{"compound": "tin dioxide (SnO2)", "space_group": "R32", "method": "PBE", "remark": "without LO-TO splitting", "highest optical phonon frequency at Γ [cm^-1]": 811, "experiment": "SnO2 (rutile, P42/mnm): highest zone-centre phonon 779.5 cm⁻¹ (powder, 80 K, Raman spectroscopy)"}
{"compound": "HgMnTe2", "space_group": "R3m", "method": "PET-OMat-S (machine-learned potential)", "remark": "not the ground state; without LO-TO splitting", "highest optical phonon frequency at Γ [cm^-1]": 174}
{"compound": "half-Heusler MgCuBi", "space_group": "F-43m", "system": "+2.25% biaxial strain in the (110) plane, other dimensions held", "method": "PET-OMAD-S (machine-learned potential)", "remark": "without LO-TO splitting", "highest optical phonon frequency at Γ [cm^-1]": 179}
{"compound": "rock-salt InN", "space_group": "Fm-3m", "method": "LDA", "remark": "without LO-TO splitting", "highest optical phonon frequency at Γ [cm^-1]": 276, "experiment": "InN (F-43m): highest zone-centre phonon 457 cm⁻¹ (film, Raman scattering)"}
{"compound": "ordered Mg0.5Cd0.5S", "space_group": "R3m", "method": "PBE", "remark": "without LO-TO splitting", "highest optical phonon frequency at Γ [cm^-1]": 362}
{"compound": "CaMg2Sb2", "space_group": "P-3m1", "method": "RPBE", "remark": "without LO-TO splitting", "highest optical phonon frequency at Γ [cm^-1]": 245}
{"compound": "NaAuSe", "space_group": "P4/nmm", "method": "rev-vdW-DF2", "remark": "without LO-TO splitting", "highest optical phonon frequency at Γ [cm^-1]": 202}
{"compound": "Ge3C", "space_group": "P-6m2", "method": "PBEsol", "remark": "without LO-TO splitting", "highest optical phonon frequency at Γ [cm^-1]": 799}
{"compound": "stumpflite (PtSb)", "system": "ε_biax = +2% in the (11-20) plane, all other strains zero", "method": "PBE", "remark": "without LO-TO splitting", "highest optical phonon frequency at Γ [cm^-1]": 153}
{"compound": "BaBiO2Cl", "space_group": "Cmcm", "system": "+2% biaxial strain in the (001) plane", "method": "r2SCAN+D4", "remark": "without LO-TO splitting", "highest optical phonon frequency at Γ [cm^-1]": 566}
{"compound": "TiGeC2", "space_group": "P6_3mc", "method": "PET-MAD-S 1.6 (machine-learned potential)", "remark": "without LO-TO splitting", "highest optical phonon frequency at Γ [cm^-1]": 724}
{"compound": "B2 RuAl", "space_group": "Pm-3m", "system": "+0.5% biaxial strain in the (111) plane", "method": "PBE", "remark": "without LO-TO splitting", "highest optical phonon frequency at Γ [cm^-1]": 314}
{"compound": "Pb2SnTiO6", "space_group": "Pmm2", "method": "PBE", "remark": "without LO-TO splitting", "highest optical phonon frequency at Γ [cm^-1]": 772}
{"compound": "ordered Mg0.5Zn0.5SiO3", "space_group": "R3", "method": "MACE-MPA-0+D3(BJ) (machine-learned potential)", "remark": "without LO-TO splitting", "highest optical phonon frequency at Γ [cm^-1]": 771}
{"compound": "NaBaF3", "space_group": "Pm-3m", "method": "PBEsol", "remark": "without LO-TO splitting", "highest optical phonon frequency at Γ [cm^-1]": 494}
{"compound": "RhCo2", "space_group": "P-3m1", "method": "PBE", "remark": "without LO-TO splitting", "highest optical phonon frequency at Γ [cm^-1]": 272}